DFT results

Formula & Symmetry & System & experiment & Functional & Remark & Highest zone-center phonon [cm-1] \\
\hline
HfTiS4 & P-3m1 & +2% biaxial strain in the (0001) plane & - & rev-vdW-DF2 & without LO-TO splitting & 332 \\
tetragonal BaAl$_{2}$HfO$_{6}$ & P4/mmm & - & - & PET-MAD-S 1.6 (machine-learned potential) & without LO-TO splitting & 882 \\
cubic NbN & F$\bar{4}$3m & on the lattice of HfN & - & SevenNet-0 (machine-learned potential) & without LO-TO splitting & 83 \\
SnC & P63mc & - & - & DFT-PBE & without LO-TO splitting & 631 \\
tetragonal KYInTaO$_{6}$ & P4mm & - & - & MACE-MPA-0+D3(BJ) (machine-learned potential) & without LO-TO splitting & 781 \\
hexagonal Hg$_{2}$Ga & P$\bar{6}$2m & - & - & PET-OMat-S (machine-learned potential) & without LO-TO splitting & 87 \\
trigonal ordered Sc$_{0.5}$Ga$_{0.5}$N & P3m1 & +3% biaxial strain in the (11-20) plane & - & DFT-PBEsol & without LO-TO splitting & 596 \\
tetragonal SbTe$_{4}$ & P4/mcc & on the lattice of NbTe4 & - & DFT (LDA) & without LO-TO splitting & 157 \\
rhombohedral Bi$_{2}$RuTiO$_{6}$ & R$\bar{3}$ & - & - & PET-OMat-S (machine-learned potential) & without LO-TO splitting & 629 \\
trigonal Sn$_{2}$SbI & P3m1 & - & - & PET-OMat-S (machine-learned potential) & without LO-TO splitting & 135 \\
rhombohedral Hf$_{4}$Pt$_{3}$NiGe$_{4}$ & R3m & - & - & MACE-MPA-0 (machine-learned potential) & without LO-TO splitting & 226 \\
Mg4SnSiO8 & F-43m & - & - & MACE-MPA-0 (machine-learned potential) & without LO-TO splitting & 755 \\
cubic CdIn$_{2}$O$_{4}$ & Fd$\bar{3}$m & on the lattice of ZnIn2O4 & - & MACE-MPA-0 (machine-learned potential) & without LO-TO splitting & 650 \\
cubic double perovskite Ba$_{2}$BiTaO$_{6}$ & - & +1.5% uniaxial strain along [001], other dimensions held & - & PET-MAD-S 1.6+D3(BJ) (machine-learned potential) & without LO-TO splitting & 784 \\
alpha-GaN & - & +2% biaxial strain in the (0001) plane & unstrained GaN (P63mc): highest zone-centre phonon = 692 cm⁻¹ (300 K, inelastic x-ray scattering) & GFN1-xTB (tight binding) & without LO-TO splitting & 454 \\
tetragonal ordered Cd$_{0.5}$Hg$_{0.5}$Te & P$\bar{4}$m2 & at 4 GPa & - & Stillinger-Weber (force field) & without LO-TO splitting & 209 \\
MoS$_{2}$ & - & isolated sheet & - & SevenNet-0+D3(BJ) (machine-learned potential) & without LO-TO splitting & 429 \\
GePb7C7Sn & P3m1 & - & - & MACE-MPA-0 (machine-learned potential) & without LO-TO splitting & 450 \\
CuAu-I-type GaSb$_{0.5}$As$_{0.5}$ & - & +2.25% biaxial strain in the (100) plane & - & DFT (r2SCAN) & without LO-TO splitting & 235 \\
monoclinic MgCdZn$_{4}$O$_{6}$ & P2/m & - & - & MACE-MPA-0 (machine-learned potential) & without LO-TO splitting & 529 \\
YIn3N4 & Cmmm & - & - & MACE-MPA-0 (machine-learned potential) & without LO-TO splitting & 511 \\
monoclinic GeTi$_{2}$O$_{6}$ & C2 & - & - & rigid-ion Morse (force field) & doubtful; without LO-TO splitting & 1006 \\
trigonal SnPb$_{2}$Si$_{3}$Ge$_{6}$ & P31m & - & - & DFT-PBEsol & without LO-TO splitting & 338 \\
SnSi5Ge6 & Pm & - & - & GFN1-xTB (tight binding) & without LO-TO splitting & 344 \\
InSbSe3 & - & sheet & - & MACE-MPA-0 (machine-learned potential) & without LO-TO splitting & 221 \\
trigonal ordered W$_{0.5}$Mo$_{0.5}$N & P$\bar{3}$m1 & - & - & DFT-PBE & without LO-TO splitting & 595 \\
hexagonal TiB$_{2}$ & - & - & - & DFT (r2SCAN) & without LO-TO splitting & 894 \\
HfNBr & - & isolated sheet & - & DFT-PBEsol & without LO-TO splitting & 682 \\
TiScO3 & R3c & - & - & MACE-MPA-0 (machine-learned potential) & without LO-TO splitting & 516 \\
zincblende Si$_{0.5}$Ge$_{0.5}$ & F$\bar{4}$3m & +1.2% biaxial strain in the (110) plane & Si0.5Ge0.5 (diamond-type random alloy, Fd-3m): highest zone-centre phonon = 490 cm⁻¹ (film, 300 K, Raman scattering) & GFN1-xTB (tight binding) & without LO-TO splitting & 327 \\
Ba2SnTiO6 & Fm-3m & +1% biaxial strain in the (001) plane & - & DFT-PBE & without LO-TO splitting & 702 \\
BiFe2O6Ti & R3, No. 146 & - & - & SevenNet-l3i5 (machine-learned potential) & without LO-TO splitting & 579 \\